Computed values

MoCo2Al (Fm-3m); r2SCAN+rVV10; net moment: 0.74 μB/atom
ZrVS$_4$, free-standing 2D crystal; DFT (LDA); net moment: 0.11 μB/atom
cubic perovskite SrCoO$_3$ (Pm$\bar{3}$m, #221), (111) biaxial strain, ε = +2%; PBEsol+U; net moment: 0.66 μB/atom; vs experimental value: unstrained SrCoO3 (cubic perovskite, Pm-3m): saturation moment per atom = 0.5 μB
thiospinel MgCr$_2$S$_4$, in the CdCr$_2$S$_4$ lattice; DFT (r2SCAN); net moment: 0.86 μB/atom
Ba2TiRuO6 (Pmm2); DFT (LDA); net moment: 0.00 μB/atom
H$_4$FePtO$_4$ (P2/m, #10), in the H$_4$FeNiO$_4$ lattice; hybrid DFT (HSE06); net moment: 0.20 μB/atom
B2 TiCo (Pm-3m); PW91; net moment: 0.39 μB/atom
Na$_2$Ni$_2$Zn$_4$O$_7$ (P4$_2$/mnm, #136); DFT (r2SCAN); net moment: 0.00 μB/atom
AgCrS$_2$ (R$\bar{3}$m, #166); DFT-PBEsol; net moment: 0.00 μB/atom
LaFeO$_3$ (R$\bar{3}$c, #167), external pressure of 8 GPa; SCAN; net moment: 0.74 μB/atom; vs experimental value: LaFeO3 (orthorhombic perovskite, Pnma) at ambient pressure: saturation moment per atom = 0.0088 μB (single crystal, in a saturating field, weak ferromagnetic moment of canted antiferromagnet, bulk)
La2CoSnO6 (Fm-3m); hybrid DFT (HSE06); net moment: 0.30 μB/atom
VTaO$_4$ (Cmmm, #65), external pressure of 5 GPa; PW91; net moment: 0.33 μB/atom
CrZrCN (R3m, #160), (0001) biaxial strain, ε = -1%; DFT (LDA) (remark: not the ground state); net moment: 0.48 μB/atom
VS$_2$, free-standing 2D crystal, in-plane uniaxial ε = +1.5%, ⊥ shortest lattice translation; DFT (LDA); net moment: 0.18 μB/atom
Li$_2$MnF$_6$ (P4$_2$/mnm, #136); PBEsol0; net moment: 0.33 μB/atom
Sr$_2$YRuO$_6$ (R$\bar{3}$, #148); HSE06@PBE; net moment: 0.30 μB/atom
Mn$_2$NCl (R$\bar{3}$m, #166); DFT (r2SCAN) (remark: not the ground state); net moment: 2.42 μB/atom
CaMgMn2Bi4 (Pmm2); DFT (r2SCAN); net moment: 0.00 μB/atom
MnFePtPd (Pmmm, #47), external pressure of 5 GPa; DFT-PBE; net moment: 0.00 μB/atom
MoTa$_2$VO$_8$ (Cm, #8), (001) biaxial strain, ε$_∥$ = +1%, ε$_⊥$ = 0; revPBE; net moment: 0.25 μB/atom
Li$_2$Sr$_3$V$_4$O$_{13}$ (I4/mmm, #139); DFT (r2SCAN); net moment: 0.09 μB/atom
Pr2O3 (P-3m1), -0.5% uniaxial strain along [0001]; DFT-PBEsol; net moment: 0.80 μB/atom
thortveitite-type Mn$_2$P$_2$O$_7$ (C2/m, #12), (100) biaxial strain, ε = +1%; DFT (r2SCAN); net moment: 0.91 μB/atom
cubic perovskite SrMnO$_3$; AM05 (remark: not the ground state); net moment: 0.60 μB/atom
CsCl-type MnZn; optB88-vdW; net moment: 0.00 μB/atom
SnReSe$_4$ (P$\bar{3}$m1, #164), external pressure of 2 GPa; rev-vdW-DF2; net moment: 0.15 μB/atom
CoPtNi2 (R-3m); DFT-PBEsol; net moment: 0.84 μB/atom
CaFe$_2$Nb$_2$O$_9$ (Cmc2$_1$, #36); DFT (r2SCAN); net moment: 0.00 μB/atom
CrNi3 (I4/mmm), at 6 GPa; PW91; net moment: 0.29 μB/atom
AgCuMn2As2 (Pm), -0.75% uniaxial strain along [100]; DFT (LDA); net moment: 0.00 μB/atom
Li$_2$MnTiF$_8$ (I$\bar{4}$, #82); PBE+U; net moment: 0.42 μB/atom
SrPbV$_2$O$_6$ (Amm2, #38); DFT (r2SCAN); net moment: 0.00 μB/atom